Computed values

AM05 predicts that orthorhombic VNbO4 [Cmmm, #65] (+2% biaxial strain in the (100) plane) has a total magnetic moment per atom of 0.33 Bohr magnetons per atom. GGA-PBEsol gives rhombohedral PrYO2F2 [R3m, #160] a total magnetic moment per atom of 0.33 Bohr magnetons per atom. GGA-PBE gives rhombohedral CuCrO2 [R-3m, #166] (at 6 GPa) a total magnetic moment per atom of 0.28 Bohr magnetons per atom. GGA-PBE predicts that cubic perovskite CaRuO3 (on the lattice of SrRuO3) (remark: doubtful) has a total magnetic moment per atom of 0.42 Bohr magnetons per atom. LDA gives cubic Mo6CoAg [Pm-3, #200] a total magnetic moment per atom of 0.01 Bohr magnetons per atom. GGA-PBEsol gives monoclinic TaRuO4 [P2_1/c, #14] (+3.6% uniaxial strain along [001]) a total magnetic moment per atom of 0.07 Bohr magnetons per atom. GGA-PBEsol predicts that orthorhombic Cd2MnO4 [Fmmm, #69] has a total magnetic moment per atom of 0.00 Bohr magnetons per atom. LDA gives trigonal NiPt [P-3m1, #164] a total magnetic moment per atom of 0.48 Bohr magnetons per atom. Measurements on Ni0.5Pt0.5 (alloy, Fm-3m) find a saturation moment per atom of 0.22 μB (average moment per atom). r²SCAN gives trigonal LiCdFeF6 [P-31c, #163] a total magnetic moment per atom of 0.00 Bohr magnetons per atom. B3LYP+D3(BJ)-ATM predicts that Sm2Hf2O7 pyrochlore has a total magnetic moment per atom of 0.91 Bohr magnetons per atom. GGA-PBEsol predicts that Na2LaNdO4 [I-4m2] (+1% uniaxial strain along [110]) has a total magnetic moment per atom of 0.38 Bohr magnetons per atom. HSE06 gives trigonal Mn6SSe4Te [P3m1, #156] (on the lattice of Zn6SSe4Te) a total magnetic moment per atom of 2.50 Bohr magnetons per atom.